[PET-OMAD-S+D3(BJ) (machine-learned potential)] orthorhombic InB7N8 [Amm2]: lowest ω_opt(Γ) (< 0 if imaginary) = -214.5 1/cm
[PBEsol] tetragonal TiCd [P4/nmm]: cell volume per atom = 18 A^3/atom [measured: volume 18.88 Å³/atom (diffraction)]
[PBE] trigonal CdPbSeTe [P3m1]: cell volume per atom = 38 A^3/atom
[PBEsol] tetragonal CaPd2Ge2 [I4/mmm], ε_biax = +3% in the (001) plane, all other strains zero: electronic density of states near the Fermi level (within about 0.2 eV) = 0.526 states/eV per atom, E_strain = 17.34 meV atom⁻¹, half-trace of the in-plane stress tensor (compression negative) = 4.834 GPa
[PBE] rhombohedral Li2TaOsO6 [R3], -1.2% isotropic strain within the (0001) plane: cell volume per atom = 10 A^3/atom
[r2SCAN] TiZr2N3 [P-3m1] (remark: doubtful: it includes the strain energy of another functional's geometry): formation energy from the elements = -1.9 eV atom⁻¹
[LDA (VWN)] CdI2-type vanadium ditelluride: electronic density of states near the Fermi level (within about 0.2 eV) = 0.902 states/eV per atom, ⟨v_F⟩ = 2.878 10⁵ m/s, highest spin moment of any atom = 0.001 μ_B
[r2SCAN] tetragonal Pb2TiSnO6 [P4mm]: cell volume per atom = 13 A^3/atom